K2PO3F (Pnma): theory against experiment

Volume: measured: 16.29 Å³/atom (diffraction) | calculated: DFT-r2SCAN 16.08 Å³/atom; PET-OMat-S (machine-learned potential) 17.23 Å³/atom; DFT-PBEsol 16.21 Å³/atom; SevenNet-0 (machine-learned potential) 17.22 Å³/atom